Calculated properties

| crystal | symmetry | system | lab value | method | remark | result |
|---|---|---|---|---|---|---|
| Al2RbKGe2O8 | #143 | - | - | PBE+D3 | doubtful: it includes the strain energy of another functional's geometry | energy relative to the composition-weighted average of RbAlGeO4 and KAlGeO4 in their P63 forms 1.384 meV per atom |
| rock salt LiH | - | Co_Li, substitution level 1/27 | - | SevenNet-l3i5 (machine-learned potential) | - | ΔE_sub 0.75 eV |
| geikielite (TiMgO3) | - | - | volume 10.25 Å³/atom (diffraction) | DFT (LDA) | - | V/N 10.0 A^3/atom |
| Ga2In5N7 | #160 | Ge_In (site 5 of 5), doped with 20% germanium | - | DFT-PBEsol | - | unit-cell edge length a 3.406 Å; c lattice constant 57.91 Å; mean dopant–neighbour distance over the 4 closest atoms 1.998 Å; relative change in volume per atom -2.786 % |
| Ge3Si3N8 | #174 | - | - | HSE06@PBE | - | theoretical largest gap near E_F 4.367 eV; theoretical energy gap between occupied and unoccupied states 4.367 eV |
| Ni3Pt | #12 | (110) surface plane, 8.8 Å thick | - | DFT-r2SCAN | - | DOS within ~0.2 eV of E_F 0.899 states/eV per atom; spin polarisation near the Fermi level -67.47 %; maximum atom-resolved spin moment 0.999 μ_B |
| wurtzite InSb | - | (10-10) surface plane, 4.1 Å thick | InSb (F-43m): ionisation energy 4.77 eV (photothreshold) | DFT-PBE | - | valence band maximum below the vacuum level 4.83 eV |
| RuWO4 | #113 | neutral V_W, 24-atom simulation cell | - | DFT-r2SCAN | - | DOS within ~0.4 eV of E_F 0.335 states/eV per atom |
| CuLiPO4 | #2 | N_O (site 3 of 8), substitution level 1/16 | - | HSE03 | doubtful | theoretical largest gap near E_F 1.808 eV |
| Al2GaSb3 | #156 | (11-20) surface plane, 6.5 Å thick | - | DFT-HSE06 | - | conduction band minimum below the vacuum level 4.75 eV |
| InGaCdO4 | Cm | - | - | MACE-MPA-0 (machine-learned potential) | - | V/N 13.3 A^3/atom |
| L11 CuNi | - | (11-20) surface plane, 3.7 Å thick | - | DFT-PBEsol | - | mean distance to the closest neighbouring atom 2.370 Å; vertical distance between the film's topmost and bottommost nuclei 2.429 Å; smallest interatomic separation 2.257 Å |
| IrCuAl2 | Cmme | (110) surface, 8.7 Å film | - | rev-vdW-DF2 | doubtful: it includes the strain energy of another functional's geometry | E_surf 1.83 J/m2 |
| GeSi3 | #156 | - | - | GLLB-SC | - | theoretical direct band gap 1.124 eV |
| wurtzite CdS | #186 | ε_biaxial = -0.8%, strain plane (0001) | unstrained CdS (wurtzite, P63mc): band gap 2.41 eV (300 K) | PBE0 | - | theoretical largest gap near E_F 2.951 eV; theoretical energy gap between occupied and unoccupied states 2.951 eV |
| Cu3AgO2 | R-3m | - | - | DFT-PBE | - | E_form -0.37 eV per atom |